DFT (r2SCAN) predicts that BiCu3S3 (#160) has a volume of 18 Å³/atom. In experiments on BiCu3S3 (P212121), the volume is 19.26 Å³/atom (diffraction).
DFT (r2SCAN) predicts that Chevrel phase MgMo6S8 has a density of 5.20 g/cm³, a cohesive energy of 4.83 eV/atom and a states at Fermi level of 0.606 per eV per atom.
DFT (PBE) predicts that Cs2Li5Pt10 (Amm2) has a formation energy of -0.5 eV/atom.
DFT (r2SCAN) gives TiWRu2P2 (P21/m) (remark: the magnetic order is undecided) a net magnetic moment of 0.1 μB/atom.